With r2SCAN+rVV10, we obtain for Cu2SeBr3 in C2/m an average volume per atom of 26.5 Å³/atom.
Calculations on MgGdCsSe3 in Cmcm, #63 with r2SCAN+rVV10 yield an average volume per atom of 31.4 Å³/atom.
With r2SCAN+rVV10, we obtain for In2Tl3CsCl6 in C2/m, #12 an average volume per atom of 29.1 Å³/atom.
With r2SCAN, we obtain for Zn4Rh3Mn in P4/mmm, #123 an average volume per atom of 13.6 Å³/atom.
With r2SCAN+rVV10, we obtain for Cs2RaI4 in C2/m an average volume per atom of 51.6 Å³/atom.
Calculations on quadruple perovskite Mn4Cu3CaO12 in Im-3, #204 with r2SCAN+U yield an average volume per atom of 9.3 Å³/atom. Measurements on it find a volume of 9.49 Å³/atom (diffraction).
With r2SCAN, we obtain for La5CS4 in I4/m, #87 an average volume per atom of 24.8 Å³/atom.
With r2SCAN+U+rVV10, we obtain for V6MgO5F19 in P1, #1 an average volume per atom of 12.4 Å³/atom.
With r2SCAN, we obtain for Al7Ag2 in P-31m, #162 an average volume per atom of 16.2 Å³/atom.
With r2SCAN+U+rVV10, we obtain for Tl2Fe2Cl7 in Cm an average volume per atom of 29.9 Å³/atom.
With r2SCAN, we obtain for Ag5Zn in R32 an average volume per atom of 16.8 Å³/atom.
With r2SCAN, we obtain for Rh3Mg2Sb in P-3m1, #164 an average volume per atom of 15.2 Å³/atom.